First-principles data

* SnGe (space group F-43m), +3% biaxial strain in the (001) plane, other dimensions held: DFT (LDA) DOS within ~0.2 eV of E_F 0.093 states/eV per atom
* AlB2-type scandium diboride (space group P6/mmm), +0.8% biaxial strain in the (10-10) plane: DFT (r2SCAN) bulk resistivity at room temperature 9.2 micro-ohm cm [measured: unstrained ScB2 (P6/mmm): resistivity 55 μΩ cm]
* LiC (space group Immm), at 4 GPa: HSE06@PBE calculated band gap 4.44 eV
* W3Ta (space group P42/mmc): DFT (r2SCAN) elastic tensor component C33 504.7 GPa, elastic tensor component C44 73.68 GPa, Poisson's ratio (Voigt–Reuss–Hill average) 0.329, polycrystalline P-wave velocity 4.854 km/s, aggregate shear-wave velocity V_S 2.450 km/s, elastic-constant Debye temperature T_D 320.6 K
* Si2GeSn (space group Fmm2), -0.5% uniaxial strain along [010]: DFT-PBE strain energy 0.156 meV atom⁻¹, uniaxial tensile stress (negative in compression) -0.353 GPa
* KZnSb (space group P-6m2), +4.5% biaxial strain in the (0001) plane, other dimensions held: DFT-PBEsol average nearest-neighbor distance ⟨d_NN⟩ 3.069 Å, smallest first-neighbour distance of antimony 2.708 Å, longest Sb bond length in the first coordination shell 2.708 Å
* half-Heusler ScNiSb, +0.5% biaxial strain in the (111) plane: hybrid DFT (HSE06) calculated E_g^dir 1.622 eV
* breithauptite (nickel antimonide): DFT-PBE volume per atom 17.6 Å3/atom [measured: volume 17.28 Å³/atom (diffraction)]